DFT results

| compound | space group | case | measured | theory | remark | result |
|---|---|---|---|---|---|---|
| trigonal CaPPb2Sb | P3m1 | constrained to the CaCd2PSb lattice | - | PBEsol | - | electronic DOS in a window of about ±0.2 eV centered on the Fermi energy 0.339 states/eV per atom; C11 71.81 GPa; C12 66.11 GPa; C13 93.86 GPa; C33 57.00 GPa; C44 16.18 GPa |
| monoclinic Si6TaTiV | P2 | - | - | PBEsol | - | electronic DOS in a window of about ±0.2 eV centered on the Fermi energy 0.290 states/eV per atom |
| C54 titanium digermanide | - | - | - | revTPSS | - | electronic DOS in a window of about ±0.2 eV centered on the Fermi energy 0.359 states/eV per atom |
| NiSi | Pmmn | +1.5% uniaxial strain along [010], other dimensions held | - | PBEsol | - | electronic DOS in a window of about ±0.2 eV centered on the Fermi energy 0.280 states/eV per atom; mean Fermi speed 5.837 10⁵ m/s |
| monoclinic HfS3SeSn | Cm | -2% biaxial strain parallel to (001) | - | PBE+D3(BJ) | doubtful | electronic DOS in a window of about ±0.2 eV centered on the Fermi energy 0.134 states/eV per atom |
| L12 Rh3Ta | - | - | - | PBEsol | - | electronic DOS in a window of about ±0.2 eV centered on the Fermi energy 0.522 states/eV per atom; mean Fermi speed 5.357 10⁵ m/s; arithmetic mean of the Voigt and Reuss shear moduli 169.6 GPa; modulus of elasticity (Hill average) 426.6 GPa; C11 457.8 GPa; C12 211.1 GPa |
| orthorhombic GeSiTi2 | Pmmm | +1.5% biaxial strain parallel to (001), zero out-of-plane strain | - | PBE | - | electronic DOS in a window of about ±0.2 eV centered on the Fermi energy 0.585 states/eV per atom; average in-plane normal stress (+ tensile, − compressive) 4.618 GPa |
| tetragonal CsO2 | I4/mmm | at 2 GPa | - | r2SCAN | - | electronic DOS in a window of about ±0.2 eV centered on the Fermi energy 2.193 states/eV per atom; mean Fermi speed 1.022 10⁵ m/s |
| alpha-tungsten | - | - | plasma energy 6.2 eV (295 K, Drude fit); W (Im-3m): product of resistivity and mean free path 10.1 10⁻¹⁶ Ω m² (film, by Fuchs' model, Fuchs-Sondheimer fit of resistivity against thickness) | RPBE | - | electronic DOS in a window of about ±0.2 eV centered on the Fermi energy 0.444 states/eV per atom; mean Fermi speed 7.892 10⁵ m/s; direction-averaged Drude plasma frequency 7.276 eV; mean ρ0 × λ over crystal directions 8.855 10⁻¹⁶ Ω m² |
| CuI2O2Sr2 | - | nanosheet | - | PBE | doubtful | electronic DOS in a window of about ±0.2 eV centered on the Fermi energy 0.141 states/eV per atom |
| hexagonal S2Te2WZr | P-6m2 | - | - | rVV10 | - | electronic DOS in a window of about ±0.2 eV centered on the Fermi energy 0.596 states/eV per atom; arithmetic mean of the Voigt and Reuss shear moduli 10.75 GPa; modulus of elasticity (Hill average) 29.77 GPa; C11 80.13 GPa; C12 70.45 GPa; C13 16.47 GPa |
| cubic Al3NNi | Pm-3m | constrained to the Fe3NiN lattice | - | LDA | - | electronic DOS in a window of about ±0.2 eV centered on the Fermi energy 0.238 states/eV per atom; largest single-site spin moment (m_max) 0.000 μB |